Simulation summary

According to r²SCAN, a neutral Rh interstitial in ZrRhAl5 (P4/mmm) (28-atom cell) has a density of states within about 0.4 eV of the Fermi level of 0.275 states/eV per atom.
According to HISS, the Mo₅Ag (110) surface (C2/m) (7.7 Å film) has a work function of 3.90 eV.
At the rMS-RPBEl level, Fe_{Si} (6-fold site) in Pt₂Si₃ (P6₃/mmc) (16.7% Fe) shows a density of states within about 0.4 eV of the Fermi level of 0.370 states/eV per atom, a spin polarisation near the Fermi level of -0.91 %, a net spin moment of the cell of 3.064 μB and a largest spin moment on one atom of 3.128 μB.
According to TASK, the CaAuSb (112̄0) surface (P6₃mc) (4.6 Å film) has an ionization energy of 3.38 eV.
According to r²SCAN, the SrZrO₃ (001) surface (C2/c) (5.5 Å film) has an ionization energy of 6.13 eV.
According to r2SCAN+SOC, neutral v_{Sn} (next to 4 S and 2 Te) in HfSnS₂Te₂ (Cm) (36-atom cell) (remark: doubtful: the average over energy may be far from the value at the Fermi level itself, and can even change the other way) has a density of states within about 0.4 eV of the Fermi level of 0.127 states/eV per atom.
At the GGA-PBEsol level, the Ti₄TaAl₅ (110) surface (P2/m) (7.7 Å film) shows a theoretical band gap of 0.00 eV.
According to GGA-PBEsol, the LaTiPt₂Zn (100) surface (I4̄m2) (4.0 Å film) has a work function of 3.83 eV.
According to HSE, La₃CoSn (Pm3̄m) has a density of states within about 0.4 eV of the Fermi level of 0.558 states/eV per atom.
According to PBEsol+DMFT, CrPt₆Ga (P4/mmm) has a largest lasting moment of a d shell in the paramagnet of 3.503 μB and a largest instantaneous moment of a d shell of 3.754 μB.
According to r2SCAN+SOC, In_{Hg} (site 1 of 3) in CdHgTe₂ (Pm) (1 in 6) has a theoretical gap between filled and empty levels of 0.000 eV.
At the r2SCAN-L level, Zr2TiN2 (C2/m) shows a density of states within about 0.4 eV of the Fermi level of 0.444 states/eV per atom.
According to r²SCAN, Ge substituting for V in TaVO5 (P4/nmm) (1 in 4) has a net spin moment of the cell of 0.996 μB and a largest spin moment on one atom of 0.086 μB.
According to HSE, Ge_{Bi} (site 1 of 2) in BiO₂ (Pnna) (1 in 16) has a theoretical widest gap near the Fermi level of 1.804 eV and a theoretical gap between filled and empty levels of 0.000 eV. Measurements on undoped BiO2 (C2/c) find a band gap of 2.0 eV (powder).
At the r2SCAN+rVV10 level, Mn_{Cu} in Y₃CuGeSe₇ (P6₃) (1 in 4) (remark: doubtful: the moment doesn't fit the electron count, so bands are partly filled on this k-mesh) shows a net spin moment of the cell of 4.5 μB and a largest spin moment on one atom of 4.316 μB.
At the r²SCAN level, La_{Y} in YZnNiGe₂ (I4̄m2) (1 in 5) shows a substitution energy of -0.10 eV.